Simulation summary

Formula; Space group; System; Functional; Volume [Å³/atom]; measured
ordered LuSb0.75P0.25; Pm-3m, No. 221; -; PBE+D4; 25.9; -
Co6Cu5Ru3; P3m1, No. 156; uniaxially strained by +0.5% along [0001]; PET-OMat-S (machine-learned potential); 12.0; -
ordered Ge0.6Si0.4; R-3m, No. 166; -; GFN1-xTB (tight binding); 23.3; -
As2In3Sb; Cm, No. 8; -; PBE; 31.9; -
MgZn2SeTe2; Imm2; -; PBEsol; 27.5; -
A15 GeNb3; Pm-3n, No. 223; biaxial ε_∥ = -2%, (110) plane; LDA; 15.9; unstrained GeNb3 (Pm-3n): volume 17.25 Å³/atom (diffraction)
Li2O3Ti; C2/c, No. 15; biaxial ε_∥ = -1.6%, (001) plane; CHGNet 0.3.0 (machine-learned potential); 8.7; -
ordered Ga0.5Al0.5Bi; P-4m2, No. 115; -; PBEsol; 31.9; -